Simulation summary

| crystal | space group | functional | result | experiment |
|---|---|---|---|---|
| Bi2ScFeO6 | R3, no. 146 | SevenNet-l3i5 (machine-learned potential) | bulk elastic modulus 103 GPa | - |
| PrLa4Co10P10 | I4/mmm | DFT-PBE | average volume per atom 15.9 Å^3/atom | - |
| hexagonal-diamond Ge | P63/mmc, no. 194 | MACE-MPA-0 (machine-learned potential) | average volume per atom 23.6 Å^3/atom | Ge (Fd-3m): volume = 22.64 Å³/atom (298 K, diffraction) |
| TaMoN2 | P63/mmc, no. 194 | MACE-MPA-0 (machine-learned potential) | average volume per atom 10.6 Å^3/atom | - |